Q: What does r2SCAN+rVV10 give for trigonal La2Pd3NiGa2 (space group P3m1, No. 156)?
A: The N(E) within ~0.4 eV of EF is 0.563 states/eV per atom.

Q: What does HSEsol give for Mn substituting for Mg (next to 3 In, 3 Ir, 4 Mg and 1 Ni) in Mg4IrNiIn2 (space group P-6m2) (1 in 16)?
A: The N(E) within ~0.4 eV of EF is 0.381 states/eV per atom, the degree of spin polarisation around EF is -0.86 %, the M_tot per cell is 4.282 μB and the maximum atom-resolved spin moment is 4.384 μB.

Task: estimate the r2SCAN+D3(BJ) result for monoclinic ordered SbSe0.5S1.5 (space group Cm, No. 8).
Answer: effective mass of electrons 0.32 m_e

Task: estimate the r²SCAN result for cubic Rb2PoBr6 (space group Fm-3m, No. 225).
Answer: mean atomic volume 37 A^3/atom

Task: estimate the r²SCAN result for hexagonal BaPt3Ni2 (space group P6/mmm, No. 191).
Answer: N(E) within ~0.4 eV of EF 0.950 states/eV per atom

Experiment gives CuGaTe2 (I-42d) a band gap of 1.23 eV (chalcopyrite).
Task: estimate the evGW0@r2SCAN result for chalcopyrite CuGaTe2 (space group I-42d).
Answer: calculated width of the largest electronic gap close to EF 1.040 eV and calculated gap between the highest occupied and lowest unoccupied levels 1.040 eV

Task: estimate the PET-MAD-S 1.6 (machine-learned potential) result for orthorhombic Mg3PtPd (space group Cmcm, No. 63).
Answer: Voigt–Reuss–Hill shear modulus 20.82 GPa, Hill-averaged Young's modulus 57.49 GPa, ν (Hill average) 0.381, longitudinal wave speed cL in a polycrystal 3.802 km s⁻¹, transverse sound velocity vt of the polycrystalline aggregate 1.670 km s⁻¹ and Debye temperature from elastic constants 219.8 K

Q: What does r2SCAN+SOC give for a neutral Hf vacancy in tetragonal Hf2ZrPd9 (space group P4/mmm, No. 123) (24-atom supercell, elemental reference states) (remark: doubtful: it includes the strain energy of another functional's geometry)?
A: The formation enthalpy is 3.8 eV.

Task: estimate the r²SCAN result for a neutral Zn antisite on the S site (site 1 of 3) in orthorhombic ordered ZnS0.5Se0.5 (space group Pmm2, No. 25) (24-atom host supercell).
Answer: mean radial displacement of the defect's first coordination shell (positive outward) 0.098 angstrom and maximum atomic displacement in the host lattice 0.114 angstrom

Q: What does HSE06 give for the trigonal ordered Ga0.5Al0.5As (11-20) surface (space group P-3m1, No. 164) (9.4 Å thick film) (remark: doubtful: it includes the strain energy of another functional's geometry)?
A: The γ_surf is 0.5 J m⁻².

Task: estimate the GGA-PBEsol result for a (311)-cut slab of nickel disilicide (NiSi2) (approximately 15 Å thick, with Al on the outermost Si sites).
Answer: vacuum work function 4.8 eV

Task: estimate the r2SCAN+D3(BJ) result for a neutral Y vacancy (10-fold site) in tetragonal Y4CSn2 (space group I4/mmm, No. 139) (35-atom supercell, elemental reference states).
Answer: formation enthalpy 4.0 eV

Task: estimate the HISS result for Cu2CdSnTe4 (space group I-42m).
Answer: calculated width of the largest electronic gap close to EF 1.148 eV and calculated gap between the highest occupied and lowest unoccupied levels 1.148 eV

Q: What does r²SCAN give for the (110) surface of orthorhombic copper molybdate (CuMoO4) (space group Cmcm, No. 63) (14.4 Å thick film)?
A: The magnetic moment is 0.3 μB/atom.

Q: What does r²SCAN give for a neutral Pt vacancy (8-fold site) in monoclinic La2Pt6Pd2P (space group Cm, No. 8) (33-atom host supercell)?
A: The N(E) within ~0.4 eV of EF is 0.455 states/eV per atom.

Q: What does GGA-PBEsol give for the monoclinic ordered Hf0.2Ti0.8C (100) surface (space group C2/m, No. 12) (8.9 Å thick film)?
A: The vacuum work function is 4.0 eV.

Q: What does r²SCAN give for the (11-20) surface of CdHgZnTe3 (space group P3m1) (9.0 Å film)?
A: The VBM depth below vacuum is 5.4 eV.

Task: estimate the r²SCAN result for Hf2ZrNi4Si4 (space group C2/m).
Answer: a 7.422 angstrom, unit cell dimension b 12.59 angstrom and lattice parameter c 3.831 angstrom

Task: estimate the HSE06 result for the orthorhombic Mg2Cd2HgTe5 (100) surface (space group Imm2, No. 44) (6.9 Å thick film).
Answer: γ_surf 0.3 J m⁻²

Q: What does SG4 give for a Ca atom occupying a Ba lattice site in orthorhombic Ba2Au4Sn3Sb (space group C222, No. 21) (site fraction 1/6)?
A: The N(E) within ~0.4 eV of EF is 0.431 states/eV per atom.

Q: What does HISS give for a neutral Al vacancy (site 3 of 5) in Ti3CoAl8 (space group P2/m) (24-atom cell)?
A: The N(E) within ~0.4 eV of EF is 0.359 states/eV per atom.

Q: What does GGA-PBEsol give for the tetragonal MnFeGa (110) surface (space group I4mm, No. 107) (7.3 Å thick film) (remark: doubtful)?
A: The vacuum work function is 4.6 eV.

Task: estimate the HSE06 result for the tetragonal ordered Hf0.2Zr0.8C (110) surface (space group I4/mmm, No. 139) (7.0 Å thick film).
Answer: vacuum work function 3.8 eV

Q: What does GGA-PBEsol give for the (101) surface of Ba5Sr4Mg (space group P4/mmm) (8.6 Å film)?
A: The N(E) within ~0.2 eV of EF is 1.529 states/eV per atom.

Task: estimate the GGA-PBEsol result for a (100)-cut slab of RuRh3 (approximately 8 Å thick, with Co on the outermost Ru sites).
Answer: average nearest-neighbor distance 2.561 angstrom, distance between the outermost atomic planes 5.608 angstrom and nearest-neighbor distance between a substituted site and the rest of the film 2.541 angstrom

Q: What does r²SCAN give for Mg substituting for Cu in CaCuO2 (space group P4/mmm) (12.5% Mg)?
A: The N(E) within ~0.4 eV of EF is 0.162 states/eV per atom.

Q: What does PET-OMat-S (machine-learned potential) give for a Gd atom occupying a La lattice site in orthorhombic La2Ni9Si (space group Cmmm, No. 65) (site fraction 1/6)?
A: The substitution energy is -0.1 eV.

Q: What does rMS-RPBEl give for the (010) surface of RhPd5 (space group Cmmm) (17.4 Å film) (remark: doubtful: it includes the strain energy of another functional's geometry)?
A: The γ_surf is 1.6 J m⁻².

Task: estimate the GGA-PBEsol result for trigonal RhCoNiAl3 (space group P3m1, No. 156).
Answer: E_f -0.7 eV per atom

Task: estimate the GGA-PBEsol result for orthorhombic Nb4W3 (space group Fmmm, No. 69) (remark: doubtful: it relaxed to a cell whose proportions differ from the given one's by over 8%).
Answer: N(E) within ~0.4 eV of EF 0.780 states/eV per atom

As measured, CeO2 (Fm-3m) has a volume of 13.18 Å³/atom (298 K, diffraction).
Q: What does CHGNet 0.3.0 (machine-learned potential) give for ceria (CeO2) (space group Fm-3m, No. 225)?
A: The mean atomic volume is 14 A^3/atom.

Task: estimate the HSE06 result for the (100) surface of Ti2NiZn5 (space group I4/mmm) (3.8 Å film) (remark: doubtful).
Answer: degree of spin polarisation around EF -34.96 %